Formula & Symmetry & Method & V/N [A^3/atom] & expt. \\
\hline
tetragonal Sr$_5$Ge$_3$ (strontium germanide) & #140 & DFT-r2SCAN & 32.8 & volume 32.61 Å³/atom (298 K, diffraction) \\
trigonal intermetallic Au$_2$Ga$_3$ & #164 & r²SCAN+rVV10 & 18.6 & - \\
cubic intermetallic Fe$_7$Ir & #229 & DFT-r2SCAN & 12.2 & - \\
YZr4N4 & I4/m & DFT-r2SCAN & 14.0 & - \\
tetragonal CuBe$_2$GaTe$_4$ (copper beryllium gallium telluride) & #82 & DFT-HSE06 & 24.8 & - \\
monoclinic Mg$_3$Te$_2$Se & #9 & r²SCAN+rVV10 & 30.7 & - \\
Mg2Al2Se5 & P-3m1 & rev-vdW-DF2 & 23.4 & - \\
Sr3P2O2S6 & P-3m1 & DFT-HSE06 & 22.8 & - \\